Calculated properties

formula, space group, system, method, remark, result, experimental value
Mg8SiSn3, Pm-3m, -, PBEsol, -, volume 24.4 A^3/atom, -
Rb3NiO2, -, "(100) film, about 9 Å thick, with Na for the outermost Rb", PBEsol, -, ⟨d_NN⟩ 2.123 Å; distance between the outermost atomic planes 6.933 Å; minimum distance d_min from a substitution site to any atom in the rest of the slab 2.149 Å, -
cesium uranium oxide (Cs2UO4), I4/mmm, "(100) slab, 8.7 Å slab", HSEsol, -, calculated minimum direct band gap 3.495 eV, -
In3PAsSb, Pm, "Te incorporated on the As sublattice (Te_As) (site 1 of 2), substitution level 1/4", r2SCAN, -, "a 7.655 Å; lattice parameter b 4.432 Å; unit-cell edge length c 10.83 Å; ⟨d_NN⟩ (dopant site, 4-fold coordination) 2.908 Å; relative change in volume per atom 3.293 %", -
Ta-Cr compound Ta7Cr6, -, "(10-11)-oriented film, thickness of about 8 Å, with substitution of the outermost Cr by Co", r2SCAN, doubtful, net magnetization 0.25 μB/atom, -
magnesium vanadium bromide (Mg2VBr6), C2/m, "nanosheet, 1 ML", r2SCAN, -, maximum atom-resolved spin moment 2.666 μB, -
TiAgAl2, I-4m2, "neutral Ag vacancy, 36-atom cell", r2SCAN+SOC, -, density of states within about 0.4 eV of the Fermi energy 0.751 states/eV per atom, -
TiSn3S4Te4, C2/m, "Cl incorporated on the S sublattice (Cl_S), substitution level 1/12", r2SCAN, -, density of states within about 0.4 eV of the Fermi energy 0.361 states/eV per atom, -
Ba2OsInO6, Fm-3m, "neutral Ba-on-In antisite, 40-atom cell, from the pure elements", AM05, not the ground state; doubtful: it includes the strain energy of another functional's geometry, defect formation energy -0.25 eV, -
cesium sodium zinc sulfide (CsNaZnS2), C2/c, "(001) slab, 8.2 Å slab", r2SCAN, -, surface energy σ 0.37 J/m², -
lanthanum yttrium tin oxide (La2Y2Sn2O), I4/mmm, "neutral Y vacancy (V_Y), 35 atoms per supercell", PBEsol, -, density of states within about 0.4 eV of the Fermi energy 0.713 states/eV per atom, -
In4Sn4BiSb3, P3m1, -, MACE-MPA-0 (machine-learned potential), -, bulk modulus B_0 30 GPa, -
NiTa2O6, P42/mnm, -, optPBE-vdW, -, maximum atom-resolved spin moment 1.562 μB, "ordered moment = 1.93 μB (tri-rutile, for Ni, 2 K, neutron powder diffraction)"
magnesium zinc selenide (Mg3Zn4Se7), R3m, "Bi incorporated on the Se sublattice (Bi_Se) (site 7 of 7), substitution level 1/21", TASK, -, total magnetization of the cell 1.025 μB; maximum atom-resolved spin moment 0.382 μB, -
Ta-Pd compound TaPd, P4/nmm, "Ga incorporated on the Pd sublattice (Ga_Pd), substitution level 1/16", HISS, -, density of states within about 0.4 eV of the Fermi energy 0.390 states/eV per atom, -
NaLiTiF6, P312, -, LDA, doubtful, hole eff. mass (directional harmonic avg.) 2.125 mₑ, -
TaNb11, P2/m, -, PBEsol, -, volume 17.5 A^3/atom, -
Ba2LaTaO6, R-3, "neutral La-on-Ba antisite, 30-atom cell, from the pure elements", LDA, doubtful: it includes the strain energy of another functional's geometry, defect formation energy 0.74 eV, -
CdInSbSe(11-20), R3m, 13.4 Å slab, HSE06, -, calculated minimum direct band gap 1.339 eV, -
HfNbSe2Te2, Cm, -, r2SCAN+D3(BJ), -, calculated band gap 0.00 eV, -
Na6CrFeSi2C2O14, Pm, -, PET-OMat-S+D3(BJ) (machine-learned potential), not the ground state, bulk modulus B_0 77 GPa, -
AgAlTe2, I-42d, "S substituting for Te, 1 in 16", AM05, doubtful: it includes the strain energy of another functional's geometry, substitution energy E_sub -0.62 eV, -
In-Sn compound In7Sn2, P-31m, "Pb incorporated on the Sn sublattice (Pb_Sn), substitution level 1/6", HSE06, doubtful: it includes the strain energy of another functional's geometry, substitution energy E_sub -0.12 eV, -
tantalum tungsten vanadium sulfide (Ta2WVS8), P-6m2, "Nb incorporated on the Ta sublattice (Nb_Ta), substitution level 1/6", SevenNet-0 (machine-learned potential), doubtful: it includes the strain energy of another functional's geometry, substitution energy E_sub 0.10 eV, -